{"formula": "BaCd2P2", "sg": "P-3m1", "case": "+1% biaxial strain in the (11-20) plane", "xc": "GGA-PBE", "remark": "without LO-TO splitting", "highest phonon wavenumber at q = 0 (without LO–TO splitting) [cm^-1]": 239, "measured": "unstrained BaCd2P2 (P-3m1): highest zone-centre phonon 262 cm⁻¹ (powder, Raman)"}
{"formula": "WMnB8", "sg": "P2/m", "xc": "SevenNet-l3i5 (machine-learned potential)", "remark": "without LO-TO splitting", "highest phonon wavenumber at q = 0 (without LO–TO splitting) [cm^-1]": 933}